CsNa2Bi [Pmmn, No. 59], ε = -1.5% along [010], all other strain components zero by r2SCAN meta-GGA → calculated Eg 0.41 eV
cubic perovskite barium metasilicate by r2SCAN meta-GGA → electron band mass 0.25 mₑ
chalcopyrite magnesium germanium arsenide, 1.5 GPa by r2SCAN meta-GGA → calculated Eg 1.36 eV
Ga7As6Bi [I-4m2] by r2SCAN meta-GGA → volume per atom 23.9 Å3/atom
MgZn2In2O6 [R3m, No. 160], +2% biaxial strain in (11-20), no Poisson relaxation by r2SCAN meta-GGA → E_strain 9.436 meV/atom, average of the two in-plane principal stresses (tension taken as positive) 5.715 GPa
HfCrN [P4/nmm, No. 129] by DFT (PBEsol) → volume per atom 11.6 Å3/atom
GaAl3P3Sb [Cm], -3% uniaxial strain along [010] by DFT (PBEsol) (remark: doubtful: differences from other cells or methods may come from unequal k-meshes, smearings or other settings) → lowest zone-center optical phonon frequency (negative if imaginary) 52.09 cm^-1
Mg2YIr2 [I4/mmm], on the lattice of Mg2YFe2 by HSE06 hybrid DFT → calculated Eg 0.00 eV
TiOs2Si [Fm-3m, No. 225] by rSCAN → formation enthalpy -0.72 eV atom⁻¹
SnHfS4 [R3m] by r²SCAN+D3(BJ) → formation enthalpy -0.97 eV atom⁻¹
Sc2SbBi [P6_3/mmc, No. 194], +1.5% biaxial strain in (0001), no Poisson relaxation by SevenNet-l3i5 (machine-learned potential) (remark: without LO-TO splitting) → top zone-centre optical mode 191 cm^-1
VMo2TaS8 [Pmm2], +4.5% shear strain between [010] and [100] by r²SCAN+D3(BJ) (remark: without LO-TO splitting) → top zone-centre optical mode 431 cm^-1
YScAl2N4 [C2/m, No. 12] by r²SCAN+D3(BJ)-ATM (remark: without LO-TO splitting) → top zone-centre optical mode 693 cm^-1
EuOH [R-3m, No. 166] by DFT (PBEsol) → magnetic moment per atom 2.00 μ_B/atom
Au2In [Fd-3m, No. 227] by r²SCAN+rVV10 (remark: doubtful) → density of states within about 0.2 eV of the Fermi energy 0.416 states/eV per atom
PdNi2Al [P4/mmm, No. 123], 7.5 GPa by DFT (PBEsol) → volume per atom 11.7 Å3/atom
B4PAsSb2 [Pmm2, No. 25], 12 GPa by HSE06 hybrid DFT → calculated direct band gap 0.809 eV
NdHI2 [P6_3/mmc, No. 194], under +1.5% shear between [11-20] and [0001] by r²SCAN+SOC (remark: doubtful: the cells may be in different spin or electronic states, so their differences needn't come from the stated change) → largest single-site spin moment (m_max) 2.695 μB, largest magnitude of the atomic orbital moment μL 0.617 μB
Cu3SbTe4 [C2/m, No. 12] by MACE-MPA-0 (machine-learned potential) → volume per atom 24.2 Å3/atom
Sr4BiTe2Br [I4/mmm] by GAM → bulk modulus 25 GPa
ordered SnMoS0.5Se3.5 [P3m1, No. 156] by DFT (PBEsol) → density of states within about 0.4 eV of the Fermi energy 0.287 states/eV per atom
YCuSnS3 [Ama2] by PET-OMat-S (machine-learned potential) (remark: without LO-TO splitting) → top zone-centre optical mode 298 cm^-1
wurtzite gallium(III) nitride, -1.2% [1-100] uniaxial strain by LAK → calculated Eg 2.68 eV [expt.: unstrained GaN (2H, P63mc): band gap 3.39 eV (direct)]
TeO2 [C2/c] by BEEF-vdW (remark: doubtful: it relaxed to a cell whose proportions differ from the given one's by over 8%) → calculated direct band gap 3.341 eV [expt.: TeO2 (alpha-TeO2 (paratellurite), P41212): smallest direct gap 3.79 eV (powder, diffuse reflectance spectroscopy)]